{"compound": "wurtzite GaP", "space_group": "P63mc", "experimental value": "GaP (F-43m): transverse speed of sound = 3.75 km/s, Debye temperature = 446 K (300 K)", "method": "GFN1-xTB (tight binding)", "transverse speed of sound in a polycrystal [km/s]": 3.248, "elastic Debye temperature [K]": 380.6}
{"compound": "SnHf2SiO8", "space_group": "Pmmn", "method": "SevenNet-l3i5 (machine-learned potential)", "transverse speed of sound in a polycrystal [km/s]": 3.740, "elastic Debye temperature [K]": 551.3}
{"compound": "SiGe", "space_group": "Imm2", "method": "r²SCAN", "transverse speed of sound in a polycrystal [km/s]": 4.022, "elastic Debye temperature [K]": 476.9}
{"compound": "orthorhombic ordered Mg₀.₈Cd₀.₂O", "space_group": "Immm", "method": "GGA-PBEsol", "transverse speed of sound in a polycrystal [km/s]": 4.533, "elastic Debye temperature [K]": 690.4}
{"compound": "Si", "space_group": "Ia-3", "experimental value": "Debye temperature = 517 K (polycrystal, calorimetric, low-temperature heat capacity); Si (Fd-3m): transverse speed of sound = 5.84 km/s (approximate)", "method": "SCC-DFTB (tight binding)", "transverse speed of sound in a polycrystal [km/s]": 4.811, "elastic Debye temperature [K]": 601.6}
{"compound": "rhombohedral ordered In₀.₆Al₀.₄P", "space_group": "R3m", "method": "GGA-PBE", "transverse speed of sound in a polycrystal [km/s]": 3.085, "elastic Debye temperature [K]": 354.0}
{"compound": "CsCl-type ruthenium monosilicide", "system": "at 4.5 GPa", "method": "GGA-PBE", "transverse speed of sound in a polycrystal [km/s]": 3.678, "elastic Debye temperature [K]": 528.9}
{"compound": "Al4P3As", "space_group": "I-42m", "method": "rSCAN", "transverse speed of sound in a polycrystal [km/s]": 4.299, "elastic Debye temperature [K]": 515.1}
{"compound": "Cd3HgSTe3", "space_group": "Ima2", "method": "Stillinger-Weber (force field)", "transverse speed of sound in a polycrystal [km/s]": 1.839, "elastic Debye temperature [K]": 193.8}
{"compound": "hexagonal manganese selenide (MnSe)", "space_group": "P6₃/mmc", "experimental value": "MnSe (cubic, Fm-3m): Debye temperature = 360 K", "method": "r²SCAN", "transverse speed of sound in a polycrystal [km/s]": 2.366, "elastic Debye temperature [K]": 291.0}
{"compound": "monoclinic ordered Ge₀.₇₅Si₀.₂₅", "space_group": "Cm", "method": "GGA-PBE", "transverse speed of sound in a polycrystal [km/s]": 3.377, "elastic Debye temperature [K]": 390.9}
{"compound": "hexagonal molybdenum mononitride (MoN)", "space_group": "P6₃/mmc", "method": "GGA-PBEsol", "transverse speed of sound in a polycrystal [km/s]": 5.001, "elastic Debye temperature [K]": 771.9}
{"compound": "rock-salt magnesium oxide", "experimental value": "transverse speed of sound = 6.04 km/s (rock salt, 293 K, Hill average of single-crystal constants, resonance), Debye temperature = 942 K (periclase, 298 K, from elastic constants, from room-temperature elastic data)", "method": "GGA-PBE", "transverse speed of sound in a polycrystal [km/s]": 5.824, "elastic Debye temperature [K]": 899.0}
{"compound": "PbSe", "space_group": "P63/mmc", "experimental value": "PbSe (Fm-3m): transverse speed of sound = 1.75 km/s (300 K, ultrasonic pulse-echo); PbSe (cubic, Fm-3m): Debye temperature = 138 K (single crystal)", "method": "rev-vdW-DF2", "transverse speed of sound in a polycrystal [km/s]": 1.703, "elastic Debye temperature [K]": 182.7}
{"compound": "rhombohedral ordered CdSe₀.₅Te₀.₅", "space_group": "R3m", "method": "r²SCAN", "transverse speed of sound in a polycrystal [km/s]": 1.619, "elastic Debye temperature [K]": 170.8}
{"compound": "monoclinic InScSi₂O₇", "space_group": "C2/c", "method": "MACE-MPA-0 (machine-learned potential)", "transverse speed of sound in a polycrystal [km/s]": 4.004, "elastic Debye temperature [K]": 579.6}
{"compound": "orthorhombic AlInSc₂N₄", "space_group": "Pmmm", "method": "GGA-PBEsol", "transverse speed of sound in a polycrystal [km/s]": 5.138, "elastic Debye temperature [K]": 764.2}
{"compound": "CuAu-type In₀.₅Ga₀.₅As", "method": "GGA-PBEsol", "transverse speed of sound in a polycrystal [km/s]": 2.434, "elastic Debye temperature [K]": 274.7}
{"compound": "MgMnS2", "space_group": "P-4m2", "method": "GGA-PBE", "transverse speed of sound in a polycrystal [km/s]": 2.619, "elastic Debye temperature [K]": 313.1}
{"compound": "C", "space_group": "Ia-3", "experimental value": "C (diamond, 3-layer polytype, Fd-3m): Debye temperature = 1860 K (calorimetric, fitted where Cm = half of 3R); C (diamond, Fd-3m): transverse speed of sound = 12300 m/s", "method": "PET-OMat-S (machine-learned potential)", "transverse speed of sound in a polycrystal [km/s]": 12.22, "elastic Debye temperature [K]": 2223}
{"compound": "trigonal NbZrHfN₃", "space_group": "P3̄m1", "system": "P-3m1 order with 33% unlike pairs", "method": "PET-OMat-S (machine-learned potential)", "transverse speed of sound in a polycrystal [km/s]": 3.581, "elastic Debye temperature [K]": 525.5}
{"compound": "ZnIn2Se4", "space_group": "Ama2", "method": "SevenNet-0+D3(BJ) (machine-learned potential)", "transverse speed of sound in a polycrystal [km/s]": 1.639, "elastic Debye temperature [K]": 182.7}
{"compound": "orthorhombic MoZn₃N₄", "space_group": "Pmc2₁", "method": "PET-OMAD-S (machine-learned potential)", "transverse speed of sound in a polycrystal [km/s]": 2.907, "elastic Debye temperature [K]": 419.3}
{"compound": "CoMo2", "space_group": "Fmmm", "method": "GGA-PBEsol", "transverse speed of sound in a polycrystal [km/s]": 2.874, "elastic Debye temperature [K]": 404.8}
{"compound": "orthorhombic SnGe₂SiO₈", "space_group": "Cmmm", "method": "GGA-PBEsol", "transverse speed of sound in a polycrystal [km/s]": 4.654, "elastic Debye temperature [K]": 723.0}
{"compound": "wurtzite gallium arsenide", "experimental value": "GaAs (F-43m): transverse speed of sound = 3.35 km/s (single crystal, 300 K, piezoelectrically active shear mode); GaAs (zincblende, F-43m): Debye temperature = 344 K (300 K)", "method": "LDA", "transverse speed of sound in a polycrystal [km/s]": 2.852, "elastic Debye temperature [K]": 335.2}
{"compound": "Sc5GaN6", "space_group": "P-6m2", "method": "GGA-PBEsol", "transverse speed of sound in a polycrystal [km/s]": 4.127, "elastic Debye temperature [K]": 588.3}
{"compound": "tetragonal hafnium disulfide (HfS₂)", "space_group": "I4̄2d", "method": "PBE+D3(BJ)", "transverse speed of sound in a polycrystal [km/s]": 1.336, "elastic Debye temperature [K]": 147.4}
{"compound": "NaBiO3", "space_group": "C2/m", "method": "GGA-PBEsol", "transverse speed of sound in a polycrystal [km/s]": 1.977, "elastic Debye temperature [K]": 265.5}
{"compound": "trigonal Al₃P₂As", "space_group": "P3m1", "method": "r²SCAN+D3(BJ)-ATM", "transverse speed of sound in a polycrystal [km/s]": 4.160, "elastic Debye temperature [K]": 498.4}
{"compound": "orthorhombic Ga₃P₂Sb", "space_group": "Imm2", "method": "GGA-PBE", "transverse speed of sound in a polycrystal [km/s]": 3.011, "elastic Debye temperature [K]": 346.3}
{"compound": "rhombohedral ordered Sn₀.₂Si₀.₈C", "space_group": "R3m", "method": "GFN1-xTB (tight binding)", "transverse speed of sound in a polycrystal [km/s]": 5.425, "elastic Debye temperature [K]": 790.5}